First-principles data

With PET-MAD-S 1.6 (machine-learned potential), we obtain for TaNb3Ru12 (space group Im-3m) a mean atomic volume of 14.5 Å³ per atom.

With EAM (force field), we obtain for monoclinic W₂Ta (space group C2/m) a mean atomic volume of 16.5 Å³ per atom.

Calculations on monoclinic In₄Mg₄Ba₅ (space group C2/m) with DFT (PBEsol) (remark: doubtful: it relaxed to a cell whose proportions differ from the given one's by over 8%) yield a mean atomic volume of 33.7 Å³ per atom.

With MACE-MPA-0 (machine-learned potential), we obtain for tetragonal Ni₆Ti₄ScMg (space group I4/mmm) a mean atomic volume of 14.3 Å³ per atom.

Calculations on Ag2In3 (space group C2/m) with DFT (r2SCAN) yield a mean atomic volume of 21.6 Å³ per atom.

With EAM (force field), we obtain for monoclinic Cu₅Ni₄Co (space group C2/m) a mean atomic volume of 11.4 Å³ per atom.

Calculations on tetragonal SnRh₂Sc₃ (space group P4/mmm) with SevenNet-0 (machine-learned potential) yield a mean atomic volume of 18.9 Å³ per atom.

Calculations on orthorhombic CdPd₂Ba (space group Pmmn) with DFT (r2SCAN) yield a mean atomic volume of 25.6 Å³ per atom.

With r2SCAN+rVV10, we obtain for rhombohedral Al₂Pt₄LaMg (space group R-3m) a mean atomic volume of 17.7 Å³ per atom.

With SCAN+rVV10, we obtain for orthorhombic AlB₂PAs₂ (space group Imm2) a mean atomic volume of 15.6 Å³ per atom.

Calculations on tetragonal In₂SrS₄ (space group I422) with hybrid DFT (HSE06) yield a mean atomic volume of 26.4 Å³ per atom. Experiment gives In2SrS4 (Fddd) a volume of 25.66 Å³/atom (diffraction).

With HISS+SOC, we obtain for hexagonal Ni₃V₄ (space group P6/mmm) a mean atomic volume of 11.6 Å³ per atom.

With DFT (PBEsol), we obtain for monoclinic NbMg₂Ca₃O₆ (space group C2) a mean atomic volume of 11.6 Å³ per atom.

Calculations on rhombohedral In₈NAs₇ (space group R3) with PET-OMat-S (machine-learned potential) yield a mean atomic volume of 25.1 Å³ per atom.

Calculations on orthorhombic RhMnP (space group Pnma) with PET-OMat-S (machine-learned potential) yield a mean atomic volume of 13.2 Å³ per atom.

Calculations on MnIr4 (space group I4/m) with SevenNet-l3i5 (machine-learned potential) (remark: not the ground state) yield a mean atomic volume of 14.0 Å³ per atom.

Calculations on triclinic Co₂Se₂BrCl (space group P-1) with r2SCAN+rVV10 yield a mean atomic volume of 19.8 Å³ per atom.

Calculations on Mg2NiPdO6 (space group R3) with DFT (r2SCAN) yield a mean atomic volume of 9.9 Å³ per atom.

Calculations on orthorhombic IrMn₃TiHf₃ (space group Pmmm) with DFT (PBEsol) yield a mean atomic volume of 15.1 Å³ per atom.

With hybrid DFT (HSE06), we obtain for monoclinic SrBa₂B₂O₆ (space group C2/m) a mean atomic volume of 14.8 Å³ per atom.

Calculations on hexagonal BiK₃ (space group P6₃/mmc) with PET-OMAD-S (machine-learned potential) yield a mean atomic volume of 44.0 Å³ per atom. Measurements on it find a volume of 45.17 Å³/atom (diffraction).

With hybrid DFT (HSE06), we obtain for monoclinic Cr₃Rb₂CsSe₆ (space group Cm) a mean atomic volume of 25.4 Å³ per atom.

With MACE-MPA-0 (machine-learned potential), we obtain for tetragonal SnCa₆SiO₂ (space group I4/mmm) a mean atomic volume of 22.5 Å³ per atom.

Calculations on monoclinic ZnCdSeTe (space group Cc) with Stillinger-Weber (force field) yield a mean atomic volume of 28.0 Å³ per atom.